{"formula": "AsNaZn", "sg": "P4/nmm", "case": "-0.75% biaxial strain in the (001) plane", "xc": "PET-MAD-S 1.6+D3(BJ) (machine-learned potential)", "isotropic average of the lattice thermal conductivity tensor at 300 K [W/m·K]": 3.285, "in-plane (⊥ c) lattice thermal conductivity at 300 K [W/m·K]": 3.895, "c-axis lattice thermal conductivity at 300 K [W/m·K]": 2.065, "directionally averaged lattice thermal conductivity at 300 K without isotope scattering [W/m·K]": 3.312}
{"formula": "ordered AlAs0.5P0.5", "sg": "P-4m2", "case": "1 + 1 superlattice", "xc": "DFT (PBEsol)", "isotropic average of the lattice thermal conductivity tensor at 300 K [W/m·K]": 50.76, "in-plane (⊥ c) lattice thermal conductivity at 300 K [W/m·K]": 53.79, "c-axis lattice thermal conductivity at 300 K [W/m·K]": 44.71, "directionally averaged lattice thermal conductivity at 300 K without isotope scattering [W/m·K]": 50.76}
{"formula": "MgO3Zn2", "sg": "I4/mmm", "case": "-0.75% uniaxial strain along [001]", "xc": "PET-OMat-S (machine-learned potential)", "isotropic average of the lattice thermal conductivity tensor at 300 K [W/m·K]": 8.606, "in-plane (⊥ c) lattice thermal conductivity at 300 K [W/m·K]": 9.019, "directionally averaged lattice thermal conductivity at 300 K without isotope scattering [W/m·K]": 8.691}
{"formula": "zincblende InP", "sg": "F-43m", "xc": "PET-MAD-S 1.6 (machine-learned potential)", "isotropic average of the lattice thermal conductivity tensor at 300 K [W/m·K]": 71.32, "directionally averaged lattice thermal conductivity at 300 K without isotope scattering [W/m·K]": 72.01, "experiment": "thermal conductivity 68 W/(m K) (cubic, 300 K)"}
{"formula": "wurtzite BP", "sg": "P63mc", "xc": "DFT (PBEsol)", "isotropic average of the lattice thermal conductivity tensor at 300 K [W/m·K]": 440.8, "in-plane (⊥ c) lattice thermal conductivity at 300 K [W/m·K]": 474.8, "c-axis lattice thermal conductivity at 300 K [W/m·K]": 373.0, "directionally averaged lattice thermal conductivity at 300 K without isotope scattering [W/m·K]": 481.8, "experiment": "BP (cubic, F-43m): thermal conductivity 500 W/(m K) (298 K); BP (zincblende, F-43m): thermal conductivity 4.6 W/(cm K)"}
{"formula": "AlB3N4", "sg": "P3m1", "xc": "PET-MAD-S 1.6 (machine-learned potential)", "isotropic average of the lattice thermal conductivity tensor at 300 K [W/m·K]": 156.6, "in-plane (⊥ c) lattice thermal conductivity at 300 K [W/m·K]": 184.8, "c-axis lattice thermal conductivity at 300 K [W/m·K]": 100.0, "directionally averaged lattice thermal conductivity at 300 K without isotope scattering [W/m·K]": 173.7}
{"formula": "ordered In0.25Al0.75N", "sg": "P3m1", "xc": "PET-MAD-S 1.6 (machine-learned potential)", "isotropic average of the lattice thermal conductivity tensor at 300 K [W/m·K]": 96.72, "in-plane (⊥ c) lattice thermal conductivity at 300 K [W/m·K]": 124.0, "c-axis lattice thermal conductivity at 300 K [W/m·K]": 42.09, "directionally averaged lattice thermal conductivity at 300 K without isotope scattering [W/m·K]": 97.29}
{"formula": "layered LiNbO2", "case": "at 16 GPa", "xc": "PET-MAD-S 1.6 (machine-learned potential)", "isotropic average of the lattice thermal conductivity tensor at 300 K [W/m·K]": 31.39, "in-plane (⊥ c) lattice thermal conductivity at 300 K [W/m·K]": 41.77, "c-axis lattice thermal conductivity at 300 K [W/m·K]": 10.64, "directionally averaged lattice thermal conductivity at 300 K without isotope scattering [W/m·K]": 31.73}
{"formula": "AsB2Sb", "sg": "P-4m2", "case": "-0.75% biaxial strain in the (001) plane", "xc": "PET-OMAD-S+D3(BJ) (machine-learned potential)", "isotropic average of the lattice thermal conductivity tensor at 300 K [W/m·K]": 183.6, "in-plane (⊥ c) lattice thermal conductivity at 300 K [W/m·K]": 204.3, "c-axis lattice thermal conductivity at 300 K [W/m·K]": 142.2, "directionally averaged lattice thermal conductivity at 300 K without isotope scattering [W/m·K]": 206.2}
{"formula": "CaMg2Sb2", "sg": "P-3m1", "xc": "DFT (PBEsol)", "isotropic average of the lattice thermal conductivity tensor at 300 K [W/m·K]": 4.928, "in-plane (⊥ c) lattice thermal conductivity at 300 K [W/m·K]": 4.933, "c-axis lattice thermal conductivity at 300 K [W/m·K]": 4.920, "directionally averaged lattice thermal conductivity at 300 K without isotope scattering [W/m·K]": 4.983, "experiment": "thermal conductivity 4.55 W/(m K) (polycrystal, 295 K, laser flash)"}
{"formula": "β-cristobalite O2Si", "sg": "I-42d", "case": "+1% uniaxial strain along [001]", "xc": "PET-OMAD-S+D3(BJ) (machine-learned potential)", "isotropic average of the lattice thermal conductivity tensor at 300 K [W/m·K]": 14.35, "in-plane (⊥ c) lattice thermal conductivity at 300 K [W/m·K]": 14.82, "c-axis lattice thermal conductivity at 300 K [W/m·K]": 13.41, "directionally averaged lattice thermal conductivity at 300 K without isotope scattering [W/m·K]": 14.37, "experiment": "unstrained O2Si (amorphous, fused quartz): thermal conductivity 1.38 W/(m K) (300 K); unstrained O2Si (quartz, P3121): thermal conductivity 6.2 W/(m K) (in the basal plane); unstrained O2Si (α-quartz, P3121): thermal conductivity 12 W/(m K) (along c, 273 K)"}
{"formula": "AsLi2PZn2", "sg": "P-4m2", "case": "2 + 2 superlattice", "xc": "PET-MAD-S 1.6+D3(BJ) (machine-learned potential)", "isotropic average of the lattice thermal conductivity tensor at 300 K [W/m·K]": 7.165, "in-plane (⊥ c) lattice thermal conductivity at 300 K [W/m·K]": 7.563, "c-axis lattice thermal conductivity at 300 K [W/m·K]": 6.371, "directionally averaged lattice thermal conductivity at 300 K without isotope scattering [W/m·K]": 7.298}
{"formula": "α-CaF2", "case": "+1% biaxial strain in the (111) plane", "xc": "PET-OMat-S (machine-learned potential)", "isotropic average of the lattice thermal conductivity tensor at 300 K [W/m·K]": 5.908, "in-plane (⊥ c) lattice thermal conductivity at 300 K [W/m·K]": 5.739, "c-axis lattice thermal conductivity at 300 K [W/m·K]": 6.245, "directionally averaged lattice thermal conductivity at 300 K without isotope scattering [W/m·K]": 5.925, "experiment": "unstrained CaF2 (fluorite, Fm-3m): thermal conductivity 9.7 W/(m K) (300 K), thermal conductivity 9.5 W/(m K) (298 K, natural)"}
{"formula": "InAl3P2As2", "sg": "P-4m2", "xc": "PET-OMAD-S (machine-learned potential)", "isotropic average of the lattice thermal conductivity tensor at 300 K [W/m·K]": 14.88, "in-plane (⊥ c) lattice thermal conductivity at 300 K [W/m·K]": 17.92, "c-axis lattice thermal conductivity at 300 K [W/m·K]": 8.822, "directionally averaged lattice thermal conductivity at 300 K without isotope scattering [W/m·K]": 14.90}
{"formula": "wurtzite BeTe", "xc": "PET-OMAD-S (machine-learned potential)", "isotropic average of the lattice thermal conductivity tensor at 300 K [W/m·K]": 71.24, "in-plane (⊥ c) lattice thermal conductivity at 300 K [W/m·K]": 71.21, "c-axis lattice thermal conductivity at 300 K [W/m·K]": 71.29, "directionally averaged lattice thermal conductivity at 300 K without isotope scattering [W/m·K]": 141.4}
{"formula": "N2SZr2", "sg": "P-3m1", "case": "at 2 GPa", "xc": "PET-OMAD-S (machine-learned potential)", "isotropic average of the lattice thermal conductivity tensor at 300 K [W/m·K]": 20.94, "in-plane (⊥ c) lattice thermal conductivity at 300 K [W/m·K]": 25.56, "c-axis lattice thermal conductivity at 300 K [W/m·K]": 11.71, "directionally averaged lattice thermal conductivity at 300 K without isotope scattering [W/m·K]": 22.36}